r²SCAN predicts that the (101) face of Mg4IrCu (P4/mmm, #123) (9.1 Å thin film) has a work function of 3.2 eV.
WC predicts that the (010) surface of SrMg3SnN4 (Cm) (3.4 Å film) (remark: doubtful: it includes the strain energy of another functional's geometry) has a surface energy of 1.5 J/m2.
r²SCAN predicts that a Ce atom occupying a La lattice site (site 2 of 2) in SrLa2SnO6 (R3, #146) (substituted fraction x = 1/8) has a substitution energy of 0.2 eV.
PBEsol gives the (110) face of TiRu3RhAl3 (P4mm, #99) (6.4 Å thin film) a density of states within about 0.2 eV of the Fermi level of 0.907 states/eV per atom.
PET-OMAD-S+D3(BJ) (machine-learned potential) predicts that CsNa2Bi (Pmmn) (remark: doubtful: it relaxed to a cell whose proportions differ from the given one's by over 8%) has a shear modulus (Hill average) of 10.50 GPa, a Young's modulus (Hill average) of 25.27 GPa and a Poisson's ratio (Hill average) of 0.204.
AM05 gives a Ga atom occupying a Si lattice site (next to 6 Pd and 3 Zr) in ZrPdSi (P31m, #157) (substituted fraction x = 1/9) (remark: doubtful: it includes the strain energy of another functional's geometry) a substitution energy of 0.7 eV.
Experiment gives undoped Sr2CrNbO6 (Fm-3m) a band gap of 2.36 eV (diffuse reflectance). r2SCAN+rVV10 predicts that a N atom occupying an O lattice site (5-fold site) in Sr2CrNbO6 (C2/m, #12) (substituted fraction x = 1/18) (remark: not the ground state) has a calculated widest gap near the Fermi level of 0.644 eV and a calculated gap between filled and empty levels of 0.166 eV.
PBEsol gives the (100) surface of Ni5Ge (Cmmm) (10.6 Å film) a surface energy of 2.3 J/m2.
HSE06 predicts that the (11-20) face of SrAuBi (P63mc, #186) (4.8 Å thin film) has an ionization energy of 4.0 eV.
PBEsol gives Ag2GeSTe2 (Cmc21, #36) an energy of formation of -0.1 eV/atom.
PBEsol gives a neutral Si vacancy (4-fold site) in La2Pt4InSi3 (P-4m2) (30-atom cell) a density of states within about 0.4 eV of the Fermi level of 0.585 states/eV per atom.
r²SCAN gives Ti substituting for Al in 2H-CuAlO2 (P63/mmc) (1 in 18) (remark: doubtful: the run may have ended in a false, metastable or unconverged electronic or spin state) a calculated widest gap near the Fermi level of 1.793 eV and a calculated gap between filled and empty levels of 0.000 eV.
HSE06 predicts that a neutral Pu vacancy in PuRh2 (Fd-3m) (24-atom cell) has a density of states within about 0.4 eV of the Fermi level of 0.744 states/eV per atom, a spin polarisation near the Fermi level of 51.59 %, a net spin moment of the cell of 32.35 μB and a largest spin moment on one atom of 4.826 μB.
PBEsol predicts that a neutral Ge vacancy defect (site 8 of 10) in Ge10SiC (Cm, #8) (36-site supercell) has a density of states within about 0.4 eV of the Fermi level of 0.191 states/eV per atom.
HSE06 predicts that the (11-20) face of Ge2HfTiO6 (R3m, #160) (11.2 Å thin film) has an ionization energy of 4.7 eV.
r2SCAN+D3(BJ)-ATM gives the (001) face of HfGaAl (P4/nmm, #129) (7.0 Å thin film) a density of states within about 0.2 eV of the Fermi level of 0.801 states/eV per atom.
MACE-MPA-0 (machine-learned potential) predicts that Nb substituting for Ta in TaRuPd2 (P4/mmm) (1 in 8) has a substitution energy of 0.3 eV.
r²SCAN gives GdNiAl (P-62m) a lowest optical phonon at the zone centre (negative if imaginary) of 93.57 cm⁻¹.
HSE06 gives a neutral Ti vacancy defect in BaPbTi2O6 (Amm2, #38) (30 atoms per supercell, pure elements as reference) (remark: doubtful: it includes the strain energy of another functional's geometry) a defect formation energy of 14.0 eV.
r2SCAN+rVV10 gives the (110) face of Ta5Mn4Rh (P4/mmm, #123) (8.5 Å thin film) a density of states within about 0.2 eV of the Fermi level of 0.695 states/eV per atom.
HLE17 gives Rh substituting for Pb in rock-salt PbTe (Fm-3m) (1 in 16) a net spin moment of the cell of 1 μB and a largest spin moment on one atom of 0.605 μB.
PBEsol gives a neutral interstitial O atom in Ag14SnGe (Amm2, #38) (32 atoms per supercell, pure elements as reference) a defect formation energy of -0.4 eV.
r2SCAN+D3(BJ) gives a two-dimensional (2D) nanosheet of CaBiBS4 (C2/m, #12) (2 ML) (remark: doubtful) a mean electron mass of 0.40 m_e.
GAM predicts that the (010) face of Pb2CdS2Se (P1, #1) (8.4 Å thin film) has an ionization energy of 4.9 eV.
HSE06+D3(BJ) predicts that a neutral Hf interstitial in Hf4SSe7 (Pm, #6) (24 atoms per supercell, pure elements as reference) (remark: doubtful: it includes the strain energy of another functional's geometry) has a defect formation energy of -0.9 eV.
HSE06 predicts that S substituting for O (next to 1 Mn and 2 Ti) in TiMnO4 (P21/c) (1 in 24) has a substitution energy of 4.8 eV.
HSE06 predicts that a Cl atom occupying a Se lattice site (site 2 of 2) in Pb8S3Se4Te (P4/mmm, #123) (substituted fraction x = 1/8) (remark: doubtful) has a net spin moment of the cell of 0.000 μB and a largest spin moment on one atom of 0.000 μB.
HSE06 predicts that a Bi atom occupying a Te lattice site (4-fold site) in SnAsTe3 (P-1, #2) (substituted fraction x = 1/18) (remark: doubtful: the cells may differ in a second way, such as a distortion that only some of them made, so their differences needn't come from the stated change) has a density of states within about 0.4 eV of the Fermi level of 0.183 states/eV per atom.
PBEsol predicts that LaNiCuAl2 (P4/nmm, #129) (remark: without LO-TO splitting) has a top optical phonon of 300 cm-1.
r²SCAN gives the (110) face of post-perovskite calcium iridate (12.1 Å thin film) a density of states within about 0.2 eV of the Fermi level of 0.357 states/eV per atom and a spin polarisation near the Fermi level of -32.66 %.
BEEF-vdW predicts that the (10-10) face of CaAgBi (P63mc, #186) (4.2 Å thin film) has an electron affinity of 3.8 eV.
GAM gives SrCa2Te3 (P-3m1) (remark: doubtful: it includes the strain energy of another functional's geometry) an energy of formation of -1.3 eV/atom.